First-principles data

Task: estimate the r2SCAN+rVV10 result for K7NbAs4 [Pmn21].
Answer: calculated bandgap 1.58 eV
Experimentally, it has a band gap of 1.8 eV.

Task: estimate the DFT-r2SCAN result for Ni3Gd [R-3m].
Answer: density of states at the Fermi level 0.73 per eV per atom

Task: estimate the DFT-r2SCAN result for trilead tetraoxide (Pb3O4) [Pbam].
Answer: electron effective mass me* along the c direction 0.56 m0, me*[010] 0.57 m0 and effective mass of electrons along the crystallographic a axis 0.79 m0

Q: What does DFT-r2SCAN give for RhV3 [Immm]?
A: The plasma frequency ωp is 3.92 eV, the rms band velocity at the Fermi level is 3.13 ×10⁵ m/s, the ρλ is 11.3 ×10⁻¹⁶ Ω m², the ωp,min is 3.47 eV, the maximum plasma frequency is 4.19 eV and the ρλ along the most favorable axis is 9.69 ×10⁻¹⁶ Ω m².

Q: What does DFT-r2SCAN give for Ga2RhSc [Cmcm] (remark: metallic, and in good metals electrons carry most of the heat)?
A: The ratio of bulk to shear moduli (K/G) is 4.28, the longitudinal sound velocity is 4.76 km s⁻¹, the transverse speed of sound is 2.01 km s⁻¹, the mean sound velocity vm is 2.27 km s⁻¹, the θD is 266 K and the minimum phonon thermal conductivity is 0.75 W/(m·K).

Task: estimate the DFT-r2SCAN result for Rh7PtGa4 [P-1].
Answer: Rh-4d N(EF) per eV per Rh atom 0.95, Pt-5d N(EF) per eV per Pt atom 0.58, Ga-4s N(EF) per eV per Ga atom 0.044 and Ga-4p N(EF) per eV per Ga atom 0.14

Task: estimate the r2SCAN+rVV10 result for CsInNpBr6 [P312].
Answer: separation of the two highest valence bands in the VBM spin channel 0.01 eV

Q: What does DFT-r2SCAN give for Al6Ni4La [P-6m2]?
A: The intensity reflection coefficient at 450 nm is 47 %, the intensity reflection coefficient at 550 nm is 53 %, the intensity reflection coefficient at 633 nm is 58 % and the intensity reflection coefficient at 650 nm is 58 %.

Task: estimate the r2SCAN+rVV10 result for SnLaSb [Cmcm].
Answer: spectral width of the indefinite-permittivity range 0.00 eV and mean interband ε″ (800–2500 nm) 44

Task: estimate the r2SCAN+rVV10 result for Tl2U3Po6 [C2/m].
Answer: U–Po nearest-neighbor distance 3.20 angstrom and Tl–Po nearest-neighbor distance 3.44 angstrom

Task: estimate the DFT-r2SCAN result for ZrNb2Ru [Immm].
Answer: volume per atom 17.8 A^3/atom

Task: estimate the r2SCAN+rVV10 shifted to the HSE06 gap result for YAsSe4 [P-1].
Answer: calculated offset of the absorption onset above the band gap 0.37 eV, photon energy hν at the 10 per micron onset of direct absorption 2.37 eV, absorption coefficient at 589 nm from direct transitions 5.6 per μm and ideal PCE at 0.5 μm absorber thickness (direct transitions only) 24.2 %